Calculated properties

According to GGA-PBEsol, AlAsO4 (I-4) (-3% uniaxial strain along [001]) has a mean strain normal to the load axis of 1.114 %.
According to HSE, an atomically thin sheet of TiZrPtS$_6$ has a computed VBM–CBM gap of 1.75 eV.
According to rigid-ion Morse (force field), antifluorite Li$_2$O ((001) plane strained biaxially by +2.4%) has a strain energy per atom of 4.853 meV per atom and an average of the two in-plane principal stresses (tension taken as positive) of 3.885 GPa.
According to PET-OMat-S (machine-learned potential), Nb$_2$Ti$_2$ZrN$_5$ (R3m) (+1.5% [0001]/[1-100] shear strain) has a strain energy per atom of 1.243 meV per atom and a tangential stress of 2.505 GPa.
At the SCAN level, PbSrTi2O6 (P4/mmm) (remark: doubtful) shows an average electron effective mass of 0.67 m₀.
At the MACE-MPA-0 (machine-learned potential) level, Ni$_6$Pd$_2$GeSi$_7$ (Pm) (uniaxial [010] strain of -1.5%) shows a strain energy per atom of 0.579 meV per atom and an axial stress under uniaxial loading (tensile positive) of -0.960 GPa.
At the GGA-PBEsol level, Ga6AlSb7 (Imm2) (+1% biaxial strain in the (001) plane) (remark: doubtful: the gap is so narrow that the bands may be crossed or inverted) shows a computed minimum direct energy gap of 0.037 eV.
At the GGA-PBE level, Ti$_2$CaPbO$_6$ (I-42m) (remark: without LO-TO splitting) shows a top zone-centre optical mode of 773 cm-1.
Experimentally, NaBr (Fm-3m) has a volume of 26.64 Å³/atom (diffraction). According to PET-OMat-S (machine-learned potential), rock-salt NaBr (Fm-3m) has a volume of 27.5 Å^3/atom.
At the r²SCAN level, AgAuCrO4 (Pnma) shows a computed band gap on the k-point mesh, which may exceed the true gap (0 if below 0.1 eV) of 1.54 eV.
According to PW91, PbSnV$_2$H$_2$ (Pmm2) has a near-Fermi-level density of states (DOS, window half-width ≈ 0.2 eV) of 0.807 states/eV per atom, a spin polarisation near the Fermi level of 32.87 % and a max. atomic spin moment m$_s$ of 1.182 μ_B.
According to GGA-PBE, W$_3$NbSi$_8$ (C2/m) has a ΔH$_f$ of -0.37 eV atom⁻¹.